Calculated properties

HfN$_6$Ti$_5$ (space group P$\bar{3}$1m) / DFT-LDA / calculated band gap E$_g$: 0.00 eV
trigonal elemental selenium (space group P3$_2$21), -1% equibiaxial strain in (0001) / PBE+D3(BJ) / ε$_⊥$ (normal to the (0001) plane): 0.556 %
ZrSi7C8 (space group P3m1), on the lattice of GeSi7C8 / DFT (PBE) / calculated smallest valence-to-conduction band gap at the same k-point: 1.073 eV
Co3Au2Ag3Sn4 (space group P2/m) / r²SCAN+rVV10 (remark: doubtful: it includes the strain energy of another functional's geometry) / formation energy from the elements: 0.14 eV/atom
MoCrO6 (space group Pm) / PBE+D3(BJ) / Hill-averaged shear modulus G$_H$: 9.27 GPa / Hill Young's modulus E$_H$: 24.44 GPa / ν$_H$: 0.318
As$_4$Mo$_3$Ta (space group P$\bar{6}$m2) / PET-MAD-S 1.6 (machine-learned potential) / bulk modulus K: 171 GPa
AlIn$_2$N$_3$ (space group P$\bar{3}$m1) / MACE-MPA-0 (machine-learned potential) / Hill-averaged shear modulus G$_H$: 101.8 GPa / Hill Young's modulus E$_H$: 260.5 GPa / elastic stiffness coefficient c$_{11}$: 332.6 GPa / elastic stiffness coefficient c$_{12}$: 150.0 GPa / elastic stiffness coefficient c$_{13}$: 102.6 GPa / elastic stiffness coefficient c$_{33}$: 393.0 GPa
Mn$_2$Ni$_3$Pd$_3$ (space group P$\bar{4}$m2) / DFT-LDA / electronic DOS in a window of about ±0.2 eV centered on the Fermi energy: 1.050 states/eV per atom / spin polarization near E$_F$: 7.76 % / max. atomic spin moment m$_s$: 3.327 μ_B
AlCuNb$_2$ (space group Pmmm), +2% biaxial strain parallel to (001), zero out-of-plane strain / PET-MAD-S 1.6 (machine-learned potential) / strain energy: 13.05 meV per atom / mean in-plane stress σ$_∥$ (positive = tensile): 6.280 GPa
MnNbRu$_2$ (space group Fm$\bar{3}$m) / SevenNet-0 (machine-learned potential) / volume: 15.0 Å³ per atom
AlBN$_2$ (space group Cm), -0.8% equibiaxial strain in (100) / DFT (PBEsol) / maximum first-shell bond length around boron: 1.500 Å / ε$_⊥$ (normal to the (100) plane): 0.683 %
Ga2AlAs2Sb (space group Cm) / PBE+D3 / average electron effective mass: 0.03 m0
Fe$_3$Mn (space group C2/m), at 2 gigapascals / DFT (r2SCAN) / calculated band gap E$_g$: 0.00 eV
Cd$_3$SeTe$_2$ (space group Cm), Cm configuration, 39% heteroatomic pairs / Stillinger-Weber (force field) / volume: 31.8 Å³ per atom
YInN2 (space group Imm2) / DFT (r2SCAN) / calculated band gap E$_g$: 0.40 eV
ordered Mg$_{0.5}$Cd$_{0.5}$S$_{0.5}$Se$_{0.5}$ (space group P3m1), -2.4% equibiaxial strain in (10$\bar{1}$0) / AM05 / volume: 25.4 Å³ per atom
monoclinic LiO$_2$Y (space group P2$_1$/c), -2.4% equibiaxial strain in (001) / DFT (PBE) / strain energy: 7.901 meV per atom / mean in-plane stress σ$_∥$ (positive = tensile): -3.752 GPa
B$_2$HgO$_6$Ti (space group R$\bar{3}$), +1.5% equibiaxial strain in (0001) / DFT (PBEsol) / volume: 10.5 Å³ per atom
Cl$_6$Cs$_2$NaSb double perovskite / hybrid DFT (HSE06) / calculated smallest valence-to-conduction band gap at the same k-point: 4.082 eV
Pd$_3$RuSi$_8$ (space group C2/m), at 4.5 gigapascals / PET-OMat-S (machine-learned potential) / volume: 15.4 Å³ per atom
rutile tantalum(IV) oxide, at 6 gigapascals / DFT (PBEsol) / volume: 11.4 Å³ per atom; vs measured: TaO2 (I41/a) at ambient pressure: volume 11.31 Å³/atom (diffraction)
PbCl2 (space group P63mc) / rev-vdW-DF2 (remark: doubtful) / c-axis length: 10.98 Å
ordered Zn$_2$Sn$_{0.5}$Si$_{0.5}$O$_4$ (space group I$\bar{4}$) / SevenNet-l3i5+D3(BJ) (machine-learned potential) / Hill-averaged shear modulus G$_H$: 30.36 GPa / Hill Young's modulus E$_H$: 83.33 GPa / elastic stiffness coefficient c$_{11}$: 127.2 GPa / elastic stiffness coefficient c$_{12}$: 98.89 GPa / elastic stiffness coefficient c$_{13}$: 96.29 GPa / elastic stiffness coefficient c$_{33}$: 143.6 GPa
Sr5Si3 (space group I4/mcm), +1.5% biaxial strain in the (001) plane / DFT (PBEsol) / strain energy: 2.580 meV per atom / mean in-plane stress σ$_∥$ (positive = tensile): 0.927 GPa